According to r2SCAN with independent particles and HSE06's gap, where absorption reaches 1 per μm, LiNbO3-type LiTaO3 (geometry: r2SCAN) has a computed optical energy gap of 5.47 eV. In experiments on it, the band gap is 4.8 eV. At the PBE+D3 level, Cd2 Eu1 P2 in P-3m1 shows a μ_spin(Eu) of 6.74 μ_B. According to MS2, Co1 Ge3 La1 in I4mm has a volume per atom of 18 Å3/atom. When it is measured, the volume is 18.67 Å³/atom (diffraction). According to r²SCAN, rock-salt NaCl in Fm-3m has a volume per atom of 22 Å3/atom. As measured, NaCl (Fm-3m) has a volume of 22.42 Å³/atom (295 K, diffraction). At the SCAN level, Ruddlesden-Popper Sr2TiO4 shows a unit-cell edge length a of 3.876 Å and a cell parameter along the c axis of 12.569 Å. When it is measured, a = 3.884, c = 12.6 Å (K2MgF4 type). According to GGA-PBE, Cs2AgBiBr6 in Fm-3m has a computed band gap Eg of 1.3 eV. Measurements on Cs2AgBiBr6 (Fm-3m) find a band gap of 1.95 eV (double perovskite, diffuse reflectance). According to G0W0 and the Wannier-Mott model, for the lowest exciton, which may be dark or indirect, ordoñezite (ZnSb2O6) (geometry: r2SCAN) (remark: with the binding by the Wannier–Mott model) has a computed optical energy gap of 3.08 eV. Experimentally, it has a band gap of 3.35 eV (powder, UV-vis diffuse reflectance). According to r2SCAN+D3, B2 TiCo has a G_iso of 92.1 GPa, a tensile modulus (isotropic) of 234 GPa, a ν_iso of 0.268, a C11 of 287 GPa, a C12 of 109 GPa and a C13 of 109 GPa. In experiments on it, the shear modulus is 54 GPa, the Young's modulus is 143 GPa, the C11 is 203 GPa (rectangular parallelepiped resonance) and the C12 is 129 GPa (rectangular parallelepiped resonance). According to GGA-PBEsol, B3 Ca4 O10 Pr1 in Cm (remark: 4f levels left out) has a computed Eg^dir of 4.35 eV. At the OFR2 level, defect chalcopyrite ZnGa2S4 shows a unit-cell edge length a of 5.268 Å and a cell parameter along the c axis of 10.340 Å. Experiment gives ZnGa2S4 (I-4) a = 5.274, c = 10.44 Å (defect chalcopyrite, 298 K, structure uncertain). According to HSE06+D3, Co1 P1 in Pnma has a volume per atom of 11 Å3/atom. In experiments on Co1 P1 (Pnma), the volume is 11.66 Å³/atom (diffraction). According to GGA-PBEsol, Nb3Se5Cl7 in P21/m has a computed Eg^dir of 0.89 eV. Measurements on it find a band gap of 1.49 eV (monoclinic, 300 K). According to GGA-PBE, rock-salt MgO has a TO phonon frequency at Γ of 365 1/cm. Experimentally, it has a zone-centre TO phonon of 403 cm⁻¹ (infrared absorption maximum). At the PBE0 level, As1 Ce1 Rh1 in Pnma shows a computed band gap Eg of 0.0 eV. According to vdW-DF2, Reuss's bound, as under hydrostatic pressure, reedmergnerite (NaSi3BO8) has a B0 of 72 GPa. In the lab, NaSi3BO8 (P-1) shows a bulk modulus of 69.8 GPa (triclinic feldspar, B ordered in T1o, single crystal, 300 K, high-pressure single-crystal X-ray diffraction). According to GGA-PBEsol, In1 Na1 Se2 in R-3m has a unit-cell edge length a of 3.971 Å and a cell parameter along the c axis of 20.916 Å. Experimentally, In1 Na1 Se2 (R-3m) has a = 3.972, c = 20.89 Å (powder, X-ray diffraction). According to PBE0, HgCr2S4 in Fd-3m (remark: without LO-TO splitting) has a highest-frequency Γ mode without LO–TO splitting of 389 1/cm. At the r2SCAN+D3 level, Ba2 Cu1 O6 Te1 in C2/m shows a volume per atom of 14 Å3/atom. In experiments on Ba2 Cu1 O6 Te1 (I4/m), the volume is 13.50 Å³/atom (diffraction). At the LDA level, zabuyelite (Li2CO3) in C2/c shows a high-frequency relative permittivity of 2.52. According to r2SCAN+U, uvarovite garnet Ca3Cr2Si3O12 has a volume per atom of 11 Å3/atom. Experimentally, it has a volume of 10.79 Å³/atom (diffraction). According to r2SCAN+D3, Na3 Si17 in Fd-3m has a volume per atom of 20 Å3/atom. At the PBE+U level, alpha-MoO3 in Pnma (remark: it relaxed far from the starting structure; the highest polar mode's) shows a TO phonon frequency at Γ of 1025 1/cm. At the r2SCAN+D3 level, hexagonal MgB2 shows a C33 of 287 GPa, a C44 of 80.4 GPa and a C66 of 203 GPa. At the PBE+D3 level, A15 Nb3Al in Pm-3n shows a longitudinal wave velocity vl of 5.52 km s⁻¹, a transverse sound velocity of 2.34 km s⁻¹ and a T_Debye of 295 K. When Nb3Al (Pm-3n) is measured, the longitudinal speed of sound is 5.76 km/s (polycrystal, 300 K) and the Debye temperature is 290 K.